Calculated properties

When Fe2 Ni3 Pd1 Pt2 [Pmm2] (uniaxially strained by -4.5% along [001]) is calculated with PET-OMat-S (machine-learned potential), the volume is 12.6 Å³/atom.
We ran GGA-PBEsol on Ge3 Hf3 N8 [P-6] and found that its volume is 14.5 Å³/atom.
When CsNa2CuSe2 [P4mm] is calculated with PET-MAD-S 1.6+D3(BJ) (machine-learned potential), the volume is 30.0 Å³/atom.
We ran DFT-LDA on Mg1 Mn1 Se1 Te1 [Pmm2] (remark: not the ground state) and found that its volume is 27.9 Å³/atom.
When HfNb5C3N3 [Cm] is calculated with r2SCAN meta-GGA, the volume is 11.2 Å³/atom.
We ran r2SCAN meta-GGA on Cd2 Mg1 S3 [Cmc2<sub>1</sub>] and found that its volume is 24.5 Å³/atom.
When C5 Pb1 Si4 [R3m] is calculated with r2SCAN meta-GGA, the volume is 11.7 Å³/atom.
When B2 Co1 Fe1 [I-4m2] is calculated with GGA-PBE, the volume is 7.9 Å³/atom.
Experimentally, SrSnO3 (Pnma) has a volume of 13.13 Å³/atom (diffraction). We ran SevenNet-0 (machine-learned potential) on cubic SrSnO<sub>3</sub> [Pm-3m] and found that its volume is 13.9 Å³/atom.
We ran AM05 on cubic Ba2BiTaO6 [Fm-3m] and found that its volume is 15.9 Å³/atom.
When TaW2N3 [P-6m2] (-1% biaxial strain in the (0001) plane) is calculated with DFT-LDA, the volume is 10.0 Å³/atom.
When Cu3MnSb2 [P4mm] is calculated with GGA-PBE, the volume is 17.1 Å³/atom.